DFT results

| crystal | symmetry | system | experiment | method | remark | result |
|---|---|---|---|---|---|---|
| Cs3TaS2Se2 | Fmm2 | - | - | r2SCAN meta-GGA | - | lowest optical-branch frequency at the BZ center (negative for an imaginary mode) 34.75 cm⁻¹ |
| Ga3InP2As2 | R3m | - | - | HSE06 hybrid DFT | doubtful: it includes the strain energy of another functional's geometry | formation energy from the elements -0.41 eV per atom |
| Li2Rb2SSe | P4mm | - | - | DFT-LDA | - | theoretical direct gap Eg,dir 2.466 eV |
| Ni2AuTa | I4/mmm | - | - | HSE06 hybrid DFT | - | formation energy from the elements -0.13 eV per atom |
| In3Pd2 | P-3m1 | +1% [11-20] uniaxial strain | - | HSE06 hybrid DFT | - | density of states N(E) averaged over approximately EF ± 0.2 eV 0.233 states/eV per atom; energy difference ΔE with respect to the unstrained lattice 0.559 meV atom⁻¹; σ (uniaxial, tension positive) 1.048 GPa |
| ScCaAs | P4/nmm | - | - | HSE06 hybrid DFT | - | atomic volume 23.5 Å3/atom |
| LuNaO2 | I41/amd | same cell size and shape as NaYO2 | - | HSE06+BSE | - | refractive index at 589 nm including excitonic effects 2.013 |
| Mg2Rb2PSb | P4mm | - | - | GGA-PBEsol | - | second-order elastic constant C13 13.71 GPa; second-order elastic constant C33 33.92 GPa; second-order elastic constant C44 11.51 GPa; Poisson's ratio νH in the Hill approximation 0.225; polycrystalline P-wave velocity 3.651 km s⁻¹; transverse elastic wave velocity in the polycrystal 2.174 km s⁻¹ |
| Zn5MgS4Se2 | P3m1 | (0001) in-plane biaxial strain of -1% | - | r2SCAN+D3(BJ)-ATM | - | one-third of the trace of the high-frequency dielectric tensor 5.387; orientationally averaged refractive index in the long-wavelength limit 2.321; signed birefringence (nε − nω) 0.010 |
| TlCu2BSe4 | I-4 | - | - | r2SCAN meta-GGA | - | formation energy from the elements -0.21 eV per atom |
| Hg4MgSeTe4 | R3m | - | - | GAM | - | lowest optical-branch frequency at the BZ center (negative for an imaginary mode) 16.07 cm⁻¹ |
| 2H delafossite GaCuO2 | - | - | GaCuO2 (R-3m): volume 11.32 Å³/atom (diffraction) | PET-MAD-S 1.6 (machine-learned potential) | - | atomic volume 10.9 Å3/atom |
| D022 InPd3 | - | at 7.5 GPa | - | SCAN | - | density of states N(E) averaged over approximately EF ± 0.2 eV 0.371 states/eV per atom; average electron speed at the Fermi level 7.023 10⁵ m/s |
| SnCdCu2STe3 | Cm | at 1 GPa | - | HISS+SOC | - | atomic volume 27.2 Å3/atom |
| Ca4Mg4SeSTe6 | Pm | - | - | PET-MAD-S 1.6 (machine-learned potential) | - | formation energy from the elements -1.51 eV per atom |
| 21R-SiC | R3m | +1.2% uniaxial strain along [1-100] | unstrained SiC (cubic, F-43m): smallest direct gap 6.0 eV (300 K) | r2SCAN meta-GGA | - | theoretical direct gap Eg,dir 3.327 eV |
| LiAuNb | Cmme | at 9 GPa | - | r2SCAN meta-GGA | - | density of states N(E) averaged over approximately EF ± 0.2 eV 0.490 states/eV per atom |
| Nb | - | - | plasma energy 7.91 eV (from infrared Drude fit, optical), product of resistivity and mean free path 3.72 10⁻¹⁶ Ω m² (the material constant of Mayadas et al.) | r2SCAN meta-GGA | - | density of states N(E) averaged over approximately EF ± 0.2 eV 1.471 states/eV per atom; average electron speed at the Fermi level 5.784 10⁵ m/s; Drude plasma energy ħω_p averaged over directions 9.283 eV; (ρλ)_avg over directions 3.954 10⁻¹⁶ Ω m² |
| Co3Al2Ga | P-3m1 | - | - | TM | - | density of states N(E) averaged over approximately EF ± 0.4 eV 0.520 states/eV per atom |
| Sr3BaO4 | Pm-3m | - | - | r2SCAN meta-GGA | without LO-TO splitting | highest-frequency Γ mode without LO–TO splitting 304 cm⁻¹ |
| SrAg2S2 | P-3m1 | - | - | GGA-PBEsol | - | formation energy from the elements -0.92 eV per atom |
| In4GaAs3P2 | R3m | - | - | PBE0 | - | theoretical direct gap Eg,dir 1.136 eV |
| Hf2O | P42/mnm | - | - | SevenNet-l3i5 (machine-learned potential) | - | atomic volume 15.4 Å3/atom |
| MoZrSe2Te2 | P2/m | - | - | rVV10 | - | density of states N(E) averaged over approximately EF ± 0.2 eV 0.635 states/eV per atom; spin polarization around the Fermi energy -5.41 %; shear modulus (VRH average) 23.21 GPa; Hill-averaged Young's modulus 57.35 GPa; largest local magnetic moment (spin contribution) 0.424 Bohr magnetons; Poisson's ratio νH in the Hill approximation 0.235 |
| YAgTe2 | P212121 | - | - | r2SCAN meta-GGA | - | lowest optical-branch frequency at the BZ center (negative for an imaginary mode) 29.08 cm⁻¹ |
| Hg2Rh3Sb | P-3m1 | - | - | r2SCAN meta-GGA | - | lowest optical-branch frequency at the BZ center (negative for an imaginary mode) 38.55 cm⁻¹ |
| RbCl2F | P4/mmm | -0.5% uniaxial strain along [100] | - | B3LYP | - | theoretical direct gap Eg,dir 4.233 eV; energy difference ΔE with respect to the unstrained lattice 0.056 meV atom⁻¹; σ (uniaxial, tension positive) -0.123 GPa |
| Al7As4Sb3 | R3m | - | - | GGA-PBEsol | - | directional harmonic mean hole mass ⟨1/mh*⟩⁻¹ 0.258 m₀; shear modulus (VRH average) 33.83 GPa; Hill-averaged Young's modulus 85.92 GPa; second-order elastic constant C11 112.7 GPa; second-order elastic constant C12 38.74 GPa |
| GaAlSe5 | I-4 | at 0.5 GPa | - | r2SCAN meta-GGA | without LO-TO splitting | highest-frequency Γ mode without LO–TO splitting 385 cm⁻¹ |
| HgLiCsTe2 | Cmme | - | - | GGA-PBEsol | doubtful | directional harmonic mean hole mass ⟨1/mh*⟩⁻¹ 1.094 m₀ |
| HfZn2O4 | Fd-3m | - | - | vdW-DF3-opt2 | - | electron band mass 0.33 m₀ |
| RuPbTeO6 | P312 | - | - | LAK | - | atomic volume 14.5 Å3/atom |